Simulation summary

PdRh3 in Pm-3m, cubic; r²SCAN+rVV10; electronic density of states near the Fermi level (within about 0.4 eV): 1.626 states/eV per atom; mixing energy relative to Pd and Rh in the Fm-3m structure: 101.3 meV/atom
In3W in Fm-3m; r²SCAN; electronic density of states near the Fermi level (within about 0.4 eV): 0.990 states/eV per atom
Na in Im-3m, cubic, I-43d symmetry prior to optimization; PBE; electronic density of states near the Fermi level (within about 0.4 eV): 0.463 states/eV per atom; energy relative to bcc: 0.02 meV/atom
V in Im-3m, cubic; PBEsol; electronic density of states near the Fermi level (within about 0.4 eV): 1.574 states/eV per atom
IrRh in P4/mmm, tetragonal; PBE; electronic density of states near the Fermi level (within about 0.4 eV): 1.202 states/eV per atom; mixing energy relative to Ir and Rh in the Fm-3m structure: 0.297 meV/atom
CsCl-type RhAl; r²SCAN (remark: doubtful); electronic density of states near the Fermi level (within about 0.4 eV): 0.268 states/eV per atom
TiN; LDA; electronic density of states near the Fermi level (within about 0.4 eV): 0.397 states/eV per atom
W; PBE; electronic density of states near the Fermi level (within about 0.4 eV): 0.470 states/eV per atom; free-carrier plasma energy averaged over all directions: 7.737 eV; direction-averaged resistivity scaling figure of merit (ρ0λ): 8.040 10⁻¹⁶ Ω m² [experiment: plasma energy = 6.4 eV; W (Im-3m): product of resistivity and mean free path = 10.1 10⁻¹⁶ Ω m² (film, by Fuchs' model, Fuchs-Sondheimer fit of resistivity against thickness)]
Rh; LDA; electronic density of states near the Fermi level (within about 0.4 eV): 1.343 states/eV per atom
Ru2RhAl3 in P-3m1; PBE (remark: doubtful); electronic density of states near the Fermi level (within about 0.4 eV): 0.515 states/eV per atom
Ti2CN in P4/mmm, tetragonal, superlattice, 1/1 stacking; optB88-vdW; electronic density of states near the Fermi level (within about 0.4 eV): 0.324 states/eV per atom; free-carrier plasma energy averaged over all directions: 5.673 eV; in-plane Drude plasma frequency: 5.544 eV; unscreened plasma frequency along c: 5.922 eV; direction-averaged resistivity scaling figure of merit (ρ0λ): 9.447 10⁻¹⁶ Ω m²; in-plane ρ0 × λ (⊥ c): 9.655 10⁻¹⁶ Ω m²
Sc4AgRh3 in Im-3m, cubic; LDA; electronic density of states near the Fermi level (within about 0.4 eV): 0.598 states/eV per atom; E_mix (ref. ScRh and ScAg, both Pm-3m): 43.57 meV/atom
YMg2B6 in R-3m; PBEsol; electronic density of states near the Fermi level (within about 0.4 eV): 0.226 states/eV per atom; shear modulus (VRH average): 130.2 GPa; Young's modulus (Voigt–Reuss–Hill average): 306.4 GPa; highest phonon frequency at q = 0 for the cell used in the calculation: 746.1 cm^-1; E_mix (ref. YB2 and MgB2, both P6/mmm): 24.04 meV/atom; isotropic Poisson ratio (VRH): 0.177
rock-salt TaC in Fm-3m; PBE (remark: doubtful); electronic density of states near the Fermi level (within about 0.4 eV): 0.320 states/eV per atom
TaMo in P4/nmm, tetragonal, superlattice, 4/4 stacking; revPBE; electronic density of states near the Fermi level (within about 0.4 eV): 0.690 states/eV per atom
NbMo3 in Fm-3m, cubic; r²SCAN; electronic density of states near the Fermi level (within about 0.4 eV): 0.492 states/eV per atom